DFT results

La$_2$Zn$_5$Ga$_3$ (space group P-4m2, No. 115) was studied in r2SCAN+SOC, where its V/N equals 19 Å³/atom.
rhombohedral UCdO$_4$ (+4.5% biaxial strain in the (0001) plane, other dimensions held) was studied in DD-RSH-CAM, where its calculated E$_g$ equals 4.4 eV.
Within PET-OMat-S (machine-learned potential), HfSiC$_2$ (space group P6$_3$mc, No. 186) is found to have a V/N of 13 Å³/atom.
Within HSE, indium niobate (InNbO$_4$) (space group P2/c, No. 13) (-1% biaxial strain in the (001) plane) is found to have a V/N of 12 Å³/atom. In the lab, unstrained InNbO4 (P2/c) shows a volume of 11.96 Å³/atom (diffraction).
Within M06-SX, CuHg$_2$GaSe$_3$S (space group Cm, No. 8) (Cm order with 50% unlike pairs) (remark: doubtful: it includes the strain energy of another functional's geometry) is found to have a relative energy taking the Cm atomic ordering with 67% unlike-species pairs as zero of -9.175 meV atom⁻¹.
Within r²SCAN, Y$_3$Ir$_2$AgIn$_3$ (space group P-62m, No. 189) (at 4 GPa) is found to have a cell parameter a of 7.586 angstrom, a lattice constant c of 3.790 angstrom, a crystal density of 9.701 g/cm3, an average distance from each atom to its closest neighbor of 2.848 angstrom, a min. Y–1NN distance of 2.973 angstrom and a longest Y bond length in the first coordination shell of 3.334 angstrom.
Within r2SCAN+rVV10, SnVS$_3$Se (space group Pm, No. 6) is found to have a crystal density of 4.443 g/cm3, an average distance from each atom to its closest neighbor of 2.451 angstrom, a cell parameter a of 5.804 angstrom, a b-axis lattice constant of 3.502 angstrom, a lattice constant c of 6.341 angstrom and a conventional unit-cell parameter β of 90.21 degrees.
Mn$_7$CuN$_2$ (space group P4/mmm, No. 123) was studied in GGA-PBEsol (remark: doubtful), where its magnetization M equals 0.5 μ_B/atom.